| formula | symmetry | system | functional | remark | volume [Å³ per atom] | measured |
|---|---|---|---|---|---|---|
| sodium tantalate | Cmmm | - | DFT-PBEsol | - | 13 | NaTaO3 (Pnma): volume = 12.54 Å³/atom (diffraction) |
| HgMn3S2Te2 | Cm | - | PET-OMat-S (machine-learned potential) | doubtful | 28 | - |
| Zn₂Cd₃Se₂Te₃ | Imm2 | (010) plane strained biaxially by -1% | DFT-r2SCAN | - | 29 | - |
| ZrHfS₂Te₂ | P3̄m1 | (0001) plane strained biaxially by +1.5% | DFT (LDA) | - | 25 | - |
| Heusler AlRu₂Ti | - | - | DFT-r2SCAN | - | 14 | - |
| Hg₂Cd₄S₄TeSe | P1 | - | DFT-PBEsol | - | 27 | - |
| Ag₂Tl₂SeTe | P6̄m2 | - | DFT (LDA) | - | 25 | - |
| Ca₄TeSI₂ | P2/m | - | DFT-HSE06 | - | 30 | - |